Calculated properties

With GGA-PBEsol, we obtain for Cs2MgPbSeS3 [Cm] a reciprocal of the direction-averaged inverse hole effective mass of 0.634 m0, a Hill shear modulus of 11.57 GPa, a Young's modulus (Voigt–Reuss–Hill average) of 29.52 GPa, a largest normal-mode wavenumber at the simulation cell's Brillouin-zone center of 317.3 cm-1, a ΔH_mix relative to Cs2MgPbSe4 (I-42m) and Cs2MgPbS4 (I-42m) of 1.657 meV per atom and a Poisson's ratio (Voigt–Reuss–Hill average) of 0.276.
With PET-OMat-S (machine-learned potential), we obtain for Ca2CdBi2 [Cmc21] a bulk elastic modulus of 29 GPa.
Calculations on Cd3ZnO4 [P-43m] (+1% biaxial strain parallel to (110), zero out-of-plane strain) with r²SCAN (remark: without LO-TO splitting) yield an ω_max(Γ) of 492 cm-1.
Calculations on Ca4TaNbP6 [C2] with optB88-vdW yield a volume per atom of 26.0 Å³ per atom.
Calculations on In4Se3S [R3m] (+0.5% uniaxial deformation along [11-20]) with HSE06+D3(BJ) yield a volume per atom of 27.5 Å³ per atom.
With HSE, we obtain for KNaTiF6 [P312] ((10-10) biaxial strain, ε = +2%) a calculated lowest direct band-gap energy E_dir of 7.300 eV.
With PET-OMat-S (machine-learned potential), we obtain for w-BN [P63mc] (-4.5% uniaxial strain along [11-20]) a strain energy of 36.04 meV per atom and a longitudinal stress in uniaxial tension (+) or compression (−) of -45.20 GPa.
With GGA-PBEsol, we obtain for Hf2TaC3 [P-3m1] a formation energy per atom of -0.93 eV atom⁻¹.
With HSE, we obtain for Na2GaAlO4 [I-4] a calculated lowest direct band-gap energy E_dir of 5.415 eV.
Calculations on Sn2Ge2SSe3 [Pm] ((001) biaxial strain, ε = +1%) with r²SCAN+rVV10 (remark: without LO-TO splitting) yield an ω_max(Γ) of 260 cm-1.
With GGA-PBEsol, we obtain for Cu6Se3S [R3] a volume per atom of 15.8 Å³ per atom.
Calculations on hexagonal GaTe (+2.4% uniaxial deformation along [1-100]) with r²SCAN+D3(BJ) (remark: without LO-TO splitting) yield an ω_max(Γ) of 286 cm-1. Experiment gives GaTe (P63/mmc) a highest zone-centre phonon of 287.3 cm⁻¹ (film, 9 nm, Raman).